DFT results

| compound | symmetry | system | expt. | theory | remark | result |
|---|---|---|---|---|---|---|
| In3GaP3As | Pm | - | - | SCAN | - | computed smallest direct gap 0.713 eV |
| C15 TiCo2 | Fd-3m | +5.4% shear strain between [001] and [110] | - | DFT-HSE06 | without LO-TO splitting | top optical phonon 395 cm⁻¹ |
| LuInOS | Cmme | - | - | WC | doubtful: it includes the strain energy of another functional's geometry | energy of formation -1.9 eV per atom |
| V<sub>2</sub>SrBaO<sub>7</sub> | No. 5 | - | - | rev-vdW-DF2 | - | energy of formation -3.0 eV per atom |
| BiHgMgLi | No. 216 | - | - | DFT-PBEsol | - | volume 22 Å³ per atom |
| Ba<sub>3</sub>GeS<sub>4</sub>O | No. 160 | - | - | DFT-r2SCAN | - | mean electron mass 0.66 electron masses |
| Hf2Mn3Ir | R-3m | - | - | optPBE-vdW | not the ground state | net moment 0.7 μB per atom |
| In<sub>3</sub>Nb<sub>2</sub>HfTi<sub>6</sub> | No. 65 | - | - | optB86b-vdW | - | density of states within about 0.4 eV of the Fermi level 1.212 states/eV per atom |
| InHBrI | No. 160 | - | - | rVV10 | - | volume 24 Å³ per atom |
| Ru<sub>3</sub>CoY<sub>2</sub>P<sub>4</sub> | No. 21 | - | - | PET-OMat-S (machine-learned potential) | without LO-TO splitting | top optical phonon 406 cm⁻¹ |
| SrGeF6 | R-3 | - | - | DFT-PBEsol | - | density 3.386 g/cm³; mean distance to the nearest neighbour 1.886 Å |
| Zn<sub>3</sub>Be<sub>2</sub>Se<sub>5</sub> | No. 160 | - | - | DFT-PBEsol | - | volume 20 Å³ per atom |
| BeAl2Te4 | I-4 | - | - | DD-RSH-CAM | - | computed smallest direct gap 2.712 eV |
| Nb<sub>4</sub>Se<sub>7</sub>S | No. 156 | - | - | GFN1-xTB (tight binding) | doubtful: it relaxed to a cell whose proportions differ from the given one's by over 8% | volume 17 Å³ per atom |
| Mo<sub>3</sub>SSe<sub>5</sub> | No. 156 | - | - | rVV10 | - | lowest optical phonon at the zone centre (negative if imaginary) 18.36 cm⁻¹ |
| TlGaMgSe<sub>2</sub>Te<sub>2</sub> | No. 5 | [001], [010] shear strain component = +3% | - | DFT-HSE06 | - | lowest optical phonon at the zone centre (negative if imaginary) 52.51 cm⁻¹ |
| CdZn<sub>3</sub>Mg<sub>2</sub>S<sub>2</sub>Se<sub>4</sub> | No. 1 | under biaxial strain of -4.5% in the (100) plane | - | PET-OMat-S (machine-learned potential) | - | volume 23 Å³ per atom |
| CuNiAs<sub>2</sub> | No. 164 | - | - | DFT-r2SCAN | without LO-TO splitting | top optical phonon 260 cm⁻¹ |
| NaICl<sub>2</sub> | No. 166 | - | - | DFT-r2SCAN | without LO-TO splitting | top optical phonon 254 cm⁻¹ |
| Ag<sub>2</sub>Ba<sub>2</sub>SeTeF<sub>2</sub> | No. 99 | - | - | DFT (LDA) | doubtful: it includes the strain energy of another functional's geometry | energy of formation -2.1 eV per atom |
| InMnGaF6 | P312 | +3% biaxial strain in the (0001) plane, other dimensions held | - | PBEsol+U | - | largest spin moment on one atom 4.691 μB |
| ZrAs | No. 160 | - | - | HSE03+SOC | doubtful: it includes the strain energy of another functional's geometry | energy relative to the P63/mmc structure 39.25 meV/atom |
| Mg2Cd2ZnS5 | Cm | - | - | r²SCAN+D3(BJ)-ATM | - | hole mass (harmonic mean over directions) 0.563 m_e |
| Sr3AsBr3 | Pm-3m, cubic | - | - | DFT-PBEsol | - | lowest optical phonon at the zone centre (negative if imaginary) 30.77 cm⁻¹; mean electronic relative permittivity 5.056; mean lattice thermal conductivity at 300 K 1.868 W/(m K); mean lattice thermal conductivity at 300 K with a single isotope of each element 1.875 W/(m K); long-wavelength refractive index (mean over directions) 2.248; birefringence (extraordinary less ordinary index) 0.000 |
| FrBr<sub>2</sub> | No. 12 | - | - | B1WC | - | computed smallest direct gap 3.112 eV |
| Pd3Al | Pm-3m | - | - | DFT-r2SCAN | - | lowest optical phonon at the zone centre (negative if imaginary) 123.2 cm⁻¹ |
| B<sub>4</sub>P<sub>3</sub>Sb | No. 38 | - | - | DFT-r2SCAN | - | computed smallest direct gap 0.732 eV |
| VTaC | R3m | - | - | DFT-HSE06 | - | volume 12 Å³ per atom |
| NbKO<sub>3</sub> | No. 38 | under biaxial strain of -1.6% in the (010) plane | unstrained NbKO3 (Amm2): volume 12.94 Å³/atom (diffraction) | PET-OMat-S+D3(BJ) (machine-learned potential) | - | volume 13 Å³ per atom |
| Al<sub>2</sub>BAs<sub>3</sub> | No. 156 | uniaxial strain ∥ [0001]: +0.5% | - | DFT-r2SCAN | - | mean transverse strain -0.112 % |
| Al<sub>2</sub>Ag<sub>2</sub>Se<sub>3</sub>Te | No. 5 | under biaxial strain of -1% in the (001) plane | - | DFT-HSE06 | - | computed band gap 2.2 eV |
| α-PbO2-type SnO2 | Pbcn | +1.6% biaxial strain in the (001) plane | SnO2 (Pbcn): band gap 3.74 eV (film, optical transmission) | DFT-PBEsol | - | computed smallest direct gap 1.069 eV |